PET-MAD-S 1.6 (machine-learned potential) run on TaSiC₂ (No. 160) finished: cell volume per atom = 12.2 Å^3/atom
PBEsol run on CdHgTe2 (Cm) finished: cell volume per atom = 34.3 Å^3/atom
SevenNet-0 (machine-learned potential) run on fcc cobalt finished: cell volume per atom = 10.9 Å^3/atom [observed: volume = 11.13 Å³/atom (291 K, diffraction)]
PET-MAD-S 1.6 (machine-learned potential) run on ZrRe2 (P63/mmc) finished: cell volume per atom = 17.5 Å^3/atom